Calculated properties

We ran DFT (PBEsol) on orthorhombic IrF$_{4}$ (iridium(IV) fluoride) in Fdd2 (+0.5% biaxial strain in the (100) plane) and found that its density of states within about 0.2 eV of the Fermi level is 0.701 states/eV per atom, its spin polarisation near the Fermi level is -89.79 %, its largest spin moment on one atom is 0.657 μB, its energy relative to the unstrained cell is -0.082 meV/atom and its mean in-plane stress, positive in tension is 0.255 GPa. When hexagonal WTe$_{2}$ (tungsten(IV) telluride) in P$\bar{6}$m2 (-1.5% biaxial strain in the (0001) plane, other dimensions held) is calculated with HSE06 hybrid DFT, the calculated band gap is 1.33 eV. When WTe2 (1T', 6-layer polytype) is measured, the band gap is 0.06 eV (quantum spin Hall monolayer on bilayer graphene/6H-SiC, ARPES). When cubic Pt$_{2}$Li in Fd$\bar{3}$m is calculated with DFT-LDA, the calculated band gap is 0.00 eV. When monoclinic FeCaOTe in P2$_{1}$/m is calculated with DFT (PBEsol), the volume is 19.4 Å³/atom. We ran TPSS on trigonal Zr$_{3}$Hf$_{2}$N$_{4}$ in P$\bar{3}$m1 and found that its volume is 13.2 Å³/atom. When orthorhombic Zr$_{2}$N$_{2}$Te in Immm is calculated with DFT-LDA, the formation energy is -1.66 eV/atom. We ran DD-r2SCANH on orthorhombic Sc$_{2}$O$_{3}$ (scandium sesquioxide) in Pbca (+3.6% biaxial strain in the (100) plane, other dimensions held) and found that its calculated smallest direct gap is 6.589 eV. In experiments on unstrained Sc2O3 (bixbyite, Ia-3), the band gap is 6.3 eV. When hexagonal ZnCuRhY$_{3}$Mg$_{3}$ in P$\bar{6}$2c (+1.12% shear strain between [1-100] and [11-20]) is calculated with r2SCAN meta-GGA, the mean distance to the nearest neighbour is 2.829 Å, the shortest distance from Y to its first shell of neighbours is 2.982 Å and the longest distance from Y to its first shell of neighbours is 3.395 Å. When Ga5N3As2 in I4/mmm is calculated with r2SCAN meta-GGA, the reflectance at 589 nm is 48.78 %, the refractive index at 589 nm is 2.609, the extinction coefficient at 589 nm is 2.711 and the refractive index at 193 nm is 1.368. When tetragonal SnRb$_{2}$H$_{5}$F in I4mm is calculated with TASK, the median energy of the optical transitions is 9.927 eV. We ran PET-MAD-S 1.6 (machine-learned potential) on cubic Hg$_{3}$BeS$_{4}$ in P$\bar{4}$3m and found that its formation energy is -0.46 eV/atom. When tetragonal Fe$_{2}$Ca$_{3}$O$_{4}$Cl$_{2}$ in I4/mmm is calculated with HSE06 hybrid DFT, the density of states within about 0.4 eV of the Fermi level is 0.068 states/eV per atom, the spin polarisation near the Fermi level is -98.88 % and the largest spin moment on one atom is 3.663 μB. When rhombohedral VMn$_{3}$Ag$_{3}$Te$_{8}$ in R$\bar{3}$m is calculated with HSE06 hybrid DFT, the calculated band gap is 0.00 eV. We ran PET-MAD-S 1.6+D3(BJ) (machine-learned potential) on monoclinic PbSbSe2I in C2/m (1.5 GPa) and found that its volume is 31.1 Å³/atom. We ran DD-RSH-CAM on monoclinic BiSeBr (bismuth selenide bromide) in P2$_{1}$/m (on the lattice of BiSeCl) and found that its calculated smallest direct gap is 2.245 eV. In the lab, BiSeBr (Pnma) shows a smallest direct gap of 1.54 eV (film, room-temperature photoluminescence peak). When hexagonal Ni$_{2}$BaGe in P6$_{3}$/mmc is calculated with HISS, the calculated band gap is 0.00 eV.